PBEsol predicts that Cu$_2$Sc$_2$S$_3$Se [C2] has a d$_{min}$(Sc–first shell) of 2.437 angstrom and a d$_{max}$ from Sc to its first coordination shell of 2.562 angstrom.

revTPSS gives Nb$_3$Zn [Pmm2] (remark: doubtful: it includes the strain energy of another functional's geometry) an E$_{form}$ of 0.1 eV atom⁻¹.

MACE-MPA-0 (machine-learned potential) predicts that Hf$_2$RuVO$_8$ [Cmm2] has an isotropic shear modulus μ (Hill approximation) of 78.64 GPa, an E$_{VRH}$ of 208.4 GPa, a Poisson's ratio (Voigt–Reuss–Hill average) of 0.325, a longitudinal sound velocity v$_l$ (polycrystalline) of 6.357 km/s, a speed of sound (shear waves, polycrystal) of 3.239 km/s and a Θ$_D$ (elastic) of 475.2 K.

rev-vdW-DF2 predicts that germanium [Ia$\bar{3}$] (-3% isotropic strain within the (111) plane) has a N(E) within ~0.2 eV of E$_F$ of 0.215 states/eV per atom, an E(ε) − E(0) of 15.05 meV per atom and an avg. in-plane stress (+ = tension) of -3.692 GPa.

r2SCAN predicts that GaPb$_3$ [Fm$\bar{3}$m] (remark: doubtful) has a N(E) within ~0.2 eV of E$_F$ of 0.623 states/eV per atom and an average Fermi velocity of 9.804 10⁵ m/s.

PBE+D3(BJ) predicts that CuZnCl$_4$ [P$\bar{4}$m2] has a cell parameter a of 3.639 angstrom, a c lattice constant of 10.56 angstrom, a mass per unit volume of 3.215 g cm⁻³ and a ⟨d$_{NN}$⟩ of 2.267 angstrom.

r2SCAN gives CsMnSnF$_7$ [Cmcm] a net spin moment of 0.0 Bohr magnetons per atom.

PBEsol predicts that rutile vanadium dioxide (-2% isotropic strain within the (001) plane) has a mean atomic volume of 9 Å^3/atom. Measurements on unstrained VO2 (P42/mnm) find a volume of 9.77 Å³/atom (diffraction).

PBEsol gives fcc nickel a N(E) within ~0.2 eV of E$_F$ of 1.712 states/eV per atom, an average Fermi velocity of 2.810 10⁵ m/s, a DOS spin polarization near E$_F$ of -79.49 % and a largest local spin magnetic moment μ$_{spin}$ of 0.693 μB. As measured, Ni (Fm-3m) has an ordered moment of 0.62 μB (for Ni, neutron scattering).

PBE gives RbLiTa$_2$O$_6$ [Pmm2] (remark: doubtful) a hole effective mass (harmonic mean over directions) of 1.741 m0.

r2SCAN gives Ti$_3$Ta$_5$C$_4$ [P3m1] (uniaxial [0001] strain of -1.5%) an E(ε) − E(0) of 3.740 meV per atom and a tension-positive uniaxial stress of -5.942 GPa.

PBE gives stishovite (silica) [P4$_2$/mnm] an elastic stiffness c33 of 691.3 GPa, an elastic stiffness c44 of 229.0 GPa, a Poisson's ratio (Voigt–Reuss–Hill average) of 0.201, a longitudinal sound velocity v$_l$ (polycrystalline) of 11.42 km/s, a speed of sound (shear waves, polycrystal) of 6.985 km/s and a Θ$_D$ (elastic) of 1146 K. In the lab, it shows a C33 of 776 GPa (stishovite (rutile structure), 298 K), a C44 of 252 GPa (stishovite (rutile structure), 298 K), a Poisson's ratio of 0.217 (stishovite), a longitudinal speed of sound of 11.7 km/s (stishovite, 298 K, isotropic average from elastic moduli), a transverse speed of sound of 7.174 km/s (polycrystal, ultrasonic) and a Debye temperature of 1217 K (stishovite, 298 K, from elastic constants, from room-temperature elastic moduli).

PBE gives PbGe [F$\bar{4}$3m] (lattice fixed to that of SnGe) a N(E) within ~0.2 eV of E$_F$ of 0.148 states/eV per atom.

PBEsol predicts that GaAl$_2$ [I4/mmm] (remark: doubtful: the k-mesh, or the interpolation on it, may be too coarse) has a N(E) within ~0.2 eV of E$_F$ of 0.346 states/eV per atom and an average Fermi velocity of 13.36 10⁵ m/s.

PBE gives MoSiC$_2$ [P6$_3$mc] an E$_{form}$ of 0.3 eV atom⁻¹.

MS2 gives NaMnH$_3$ [Pm$\bar{3}$m] (-1.5% isotropic strain within the (111) plane) (remark: not the ground state) a net spin moment of 0.0 Bohr magnetons per atom.

PBE predicts that NbAsI [Cm] (uniaxial [100] strain of -4.5%) has a d$_{max}$ from Nb to its first coordination shell of 3.156 angstrom and a strain averaged over the two transverse directions of 3.215 %.

optB88-vdW predicts that I-gold(I) bromide [I4$_1$/amd] (+3% isotropic strain within the (001) plane) has an electron effective mass m* of 0.66 m0.

GFN1-xTB (tight binding) predicts that Ti3NbN4 [P4/mmm] has a mean atomic volume of 9 Å^3/atom.

PBEsol predicts that Ba2HfTiO6 [P4/mmm] (at 1.5 GPa) (remark: without LO-TO splitting) has a maximum zone-center phonon frequency (no LO-TO splitting) of 722 cm-1.

PBEsol predicts that TaNbCN [P3m1] has an elastic stiffness c13 of 221.0 GPa, an elastic stiffness c33 of 395.4 GPa, an elastic stiffness c44 of 23.65 GPa, a Poisson's ratio (Voigt–Reuss–Hill average) of 0.426, a longitudinal sound velocity v$_l$ (polycrystalline) of 5.432 km/s and a speed of sound (shear waves, polycrystal) of 1.953 km/s.

PET-OMAD-S (machine-learned potential) predicts that zinc silicon nitride [R3m] has an isotropic shear modulus μ (Hill approximation) of 91.54 GPa, an E$_{VRH}$ of 235.1 GPa, an elastic stiffness c11 of 326.3 GPa, an elastic stiffness c12 of 114.0 GPa, an elastic stiffness c13 of 97.74 GPa and an elastic stiffness c33 of 363.1 GPa.

r2SCAN gives Pt$_3$NiGeSi$_3$ [Pm] (uniaxial [100] strain of -1%) a calculated band-gap energy of 0.0 eV.

PBE gives Zn$_5$S$_3$Te$_2$ [R3m] a lowest zone-centre optic mode frequency (negative when imaginary) of 32.17 cm-1.

PET-OMat-S (machine-learned potential) gives YScAlN3 [P3m1] a lowest zone-centre optic mode frequency (negative when imaginary) of 139.3 cm-1.

MACE-MPA-0 (machine-learned potential) predicts that HgZnS$_2$ [P2] has an E$_{form}$ of -0.3 eV atom⁻¹.

RPBE predicts that Ta$_2$ZnPb [Pmmm] has a N(E) within ~0.2 eV of E$_F$ of 0.576 states/eV per atom.

r2SCAN+D3(BJ) predicts that pyrochlore Sm$_2$Hf$_2$O$_7$ has a mean atomic volume of 13 Å^3/atom.

PBE predicts that CeB3C3 [R3m] (remark: doubtful: it includes the strain energy of another functional's geometry) has an E$_{form}$ of -0.1 eV atom⁻¹.

PBE predicts that EuPbTe$_2$ [R$\bar{3}$m] (uniaxial [0001] strain of +0.8%) has a mean atomic volume of 36 Å^3/atom.

PET-OMat-S (machine-learned potential) predicts that L12 Ni3Fe [Pm-3m] (remark: without LO-TO splitting) has a maximum zone-center phonon frequency (no LO-TO splitting) of 278 cm-1.

LDA gives HfZrTiSe$_6$ [R3] a mean atomic volume of 22 Å^3/atom.